Experimentally, NiSi (P213) has a bulk modulus of 161 GPa (powder, diamond anvil cell XRD at room temperature). B20 NiSi (space group P213) was studied in r²SCAN, where its incompressibility equals 203 GPa.

Within PET-OMat-S (machine-learned potential), rock-salt TaC (space group Fm3̄m, no. 225) (-1.5% biaxial strain in the (110) plane) is found to have an E_strain of 9.722 meV atom⁻¹ and an average in-plane stress (tensile positive) of -9.473 GPa.

monoclinic CdMg₃Se₂STe (space group Cm, no. 8) was studied in HSE, where its electron effective mass equals 0.21 mₑ.

monoclinic Zn₃SSeTe (space group Cm, no. 8) was studied in r²SCAN, where its shortest Se nearest-neighbour distance equals 2.459 angstrom and its maximum first-shell Se–neighbour separation r_max equals 2.469 angstrom.

Within r²SCAN, tetragonal GeSi₃C₄ (space group P4̄m2, no. 115) (+3% uniaxial strain along [001]) is found to have a calculated smallest valence-to-conduction band gap at the same k-point of 1.945 eV.

Within HISS, cubic Pt₆AuBi (space group Fm3̄m, no. 225) is found to have a calculated band gap Eg of 0.00 eV.

monoclinic CsRbK₂I₄ (space group P2/m, no. 10) was studied in SevenNet-0 (machine-learned potential), where its volume equals 50.9 A^3/atom.

Within GGA-PBEsol, CaCd2Zn2Te5 (space group R3m) (-0.75% uniaxial strain along [0001]) is found to have a volume of 32.9 A^3/atom.

Within PET-OMAD-S (machine-learned potential), orthorhombic Ga₂Al₃P₄As (space group Imm2, no. 44) (at 8 GPa) is found to have a softest optical mode frequency at q = 0 (negative if unstable) of 63.20 cm⁻¹.

rhombohedral ScYO₃ (space group R3̄, no. 148) (on the lattice of ScInO3) was studied in r²SCAN, where its nearest-neighbor distance averaged over all atoms equals 2.062 angstrom and its Y-site bond length averaged over the 6 nearest neighbours equals 2.241 angstrom.

Within GGA-PBEsol, orthorhombic Ca₂PtO₄ (space group Imma, no. 74) is found to have a softest optical mode frequency at q = 0 (negative if unstable) of 119.2 cm⁻¹.

Within HSE, tetragonal Co₃CuAl₂ (space group P4mm, no. 99) (remark: doubtful: it relaxed to a cell whose proportions differ from the given one's by over 8%) is found to have a S-wave velocity of the polycrystalline material of 3.167 km s⁻¹ and a Debye temperature (elastic) of 449.6 K.

Within GGA-PBEsol, hexagonal Sc₂HfZn₆ (space group P6/mmm, no. 191) is found to have a volume of 16.4 A^3/atom.

Within MGGAC, tetragonal Pt₃Cu (space group P4/mmm, no. 123) (on the lattice of Au3Cu) is found to have a N(E) within ~0.2 eV of EF of 1.488 states/eV per atom and an average Fermi velocity of 2.927 10⁵ m/s.

Within HSE, hexagonal LaNiSb (space group P6₃/mmc, no. 194) is found to have a softest optical mode frequency at q = 0 (negative if unstable) of 42.27 cm⁻¹.

trigonal HfSn₂S₃Se₃ (space group P3m1, no. 156) was studied in rVV10 (remark: without LO-TO splitting), where its highest phonon wavenumber at q = 0 (without LO–TO splitting) equals 308 cm⁻¹.

LiMg3Sc4Pt4 (space group P-1) was studied in DFT-LDA (remark: doubtful: it includes the strain energy of another functional's geometry), where its ΔEf equals -0.87 eV atom⁻¹.

Within r²SCAN, Y3GaSe2 (space group Immm) is found to have a ΔEf of -1.67 eV atom⁻¹.

tetragonal VPd₂Pt (space group P4/mmm, no. 123) was studied in HSE, where its ΔEf equals -0.53 eV atom⁻¹.

Within GGA-PBEsol, monoclinic In₂AlGaSe₄ (space group C2, no. 5) (on the lattice of In2AlGaS4) is found to have a N(E) within ~0.2 eV of EF of 0.061 states/eV per atom.

Within SevenNet-0 (machine-learned potential), triclinic Ag₂TaNb₅O₁₆ (space group P1, no. 1) is found to have a volume of 13.1 A^3/atom.

Within r²SCAN, tetragonal SrMgCu (space group P4/nmm, no. 129) is found to have a volume of 26.3 A^3/atom.

tetragonal Au₆Pd (space group P4/mmm, no. 123) was studied in HSE, where its softest optical mode frequency at q = 0 (negative if unstable) equals 56.35 cm⁻¹.

Within HSE, tetragonal LuScSe₂ (space group P4/mmm, no. 123) is found to have a calculated band gap Eg of 0.00 eV.